Computed values

Crystal	Symmetry	Case	lab value	Functional	Remark	Largest spin moment on one atom [μB]
tetragonal CeAgSb2	P4/nmm	(100)-oriented surface, t_film = 8.7 Å	-	PBEsol	-	0.793
orthorhombic Na2MnCl4	Pbam	-	-	PBEsol	-	4.304
pseudobrookite-type Ti3O5	-	(001)-oriented surface, t_film = 5.0 Å	-	r2SCAN	-	0.010
monoclinic MnMoO4	P2/c	(001)-oriented surface, t_film = 7.1 Å	-	LDA	not the ground state	2.844
trigonal Ge3Si3N8	P31c	neutral N vacancy defect (next to 3 Si), simulation box of 28 atoms	-	PBE	-	0.101
O'3-NaNiO2	-	(100)-oriented surface, t_film = 7.5 Å	-	vdW-DF-cx	-	0.642
orthorhombic CrI2	-	2D form, 1-layer	-	PBE+U	-	3.808
hexagonal SiGe	P-6m2	N substituting for Ge, biaxial ε∥ = +0.8% on (0001), doping level 1/18	-	r2SCAN	-	0.189
WMoO6	P4mm	neutral W vacancy, 32-atom cell	-	r2SCAN	-	1.681
L12 Pt3Mn	Pm-3m	(111) surface, 4.5 Å film	-	r2SCAN	-	4.265
cubic perovskite KNiF3	-	-	ordered moment 2.2 μB (perovskite, for Ni)	r2SCAN+rVV10	-	1.676
monoclinic Hf3ZrSe8	P2/m	neutral Hf vacancy defect (site 1 of 3), simulation box of 24 atoms	-	vdW-DF-C09	-	0.001
Mg2Zn2SiGeS8	C2/m	Sb substituting for Ge, 1 in 4	-	HSE06	-	0.095
CdCl2-type CoCl2	-	2D form, N = 4 layers	-	rVV10	-	2.507
cubic SnSi3C4	P-43m	neutral interstitial Sn, simulation box of 32 atoms	-	PBEsol	-	0.000
monoclinic Li2Mn3NbO8	C2/m	-	-	PBE	-	3.140
FePS3	-	sheet	-	PBEsol	-	2.657
Hf2TiVO8	Cm	-	-	PBE	-	0.943
MnSiO4	Cmmm	-	-	LDA	-	2.440
trigonal HfAsI	P3m1	neutral interstitial Hf, biaxially strained by -1% in the (0001) plane (ordered-cell indices), supercell of 27 atoms	-	HSE06	-	0.174
rhombohedral MnTiO3	R3c	-	ordered moment 3.9 μB (for Mn, at 2 K, by neutron diffraction)	r2SCAN	-	4.357
rhombohedral MnBi2Te4	R-3m	-	ordered moment 4.04 μB (for Mn, 10 K, neutron powder diffraction)	optB88-vdW	-	4.427
NiWO4	P2/c	(001) surface, 4.9 Å film	-	PBEsol	-	1.458
6H-LiBa3Ru2O9	-	-	-	HSE06	not the ground state	1.279